As measured, MoF5 (C2/m) has a = 9.65, b = 14.245, c = 5.31 Å (293 K, powder XRD, on the paper's own axes). At the vdW-DF2 level, MoF5 in No. 12 shows a unit-cell parameter a of 9.667 Å, a b-axis lattice constant of 14.482 Å, a unit-cell parameter c of 5.147 Å and a unit-cell angle β of 96.92 degrees.
At the vdW-DF3-opt2 level, FeSO4 in Pnma (remark: in its own antiferromagnetic order) shows a magnetic moment of 0.00 μ_B/atom.
When AlP (F-43m) is measured, the smallest direct gap is 3.62 eV (zincblende, 298 K). According to HSE06, B3 AlP has a computed Eg^dir of 4.15 eV.
As measured, HfCo2 (Fd-3m) has a formation enthalpy of -118 kJ/mol (by direct synthesis calorimetry). At the PBEsol level, C15 HfCo2 in Fd-3m shows an E_f of -0.40 eV per atom.
According to vdW-DF3-opt2, Ag2Nb(S2)(P2S6) in Pnma has an E_f of -0.42 eV per atom.
At the r2SCAN level, VCl3 in No. 148 (remark: in its own antiferromagnetic order) shows a magnetic moment of 0.00 μ_B/atom.
In the lab, Fe2GeO4 (Fd-3m) shows an ordered moment of 3 μB (for Fe, give or take 0.1, in a non-coplanar order with six propagation vectors, by neutron diffraction, on a single crystal). At the r2SCAN+rVV10 level, brunogeierite (Fe2GeO4) shows a spin magnetic moment of Fe of 3.46 μ_B.
In experiments on MgTiO3 (R-3), the highest zone-centre phonon is 714 cm⁻¹ (powder, 293 K, Raman spectroscopy). At the HSE06+D3 level, geikielite (MgTiO3) in No. 148 (remark: without LO-TO splitting) shows a maximum zone-center phonon frequency (no LO-TO splitting) of 746 1/cm.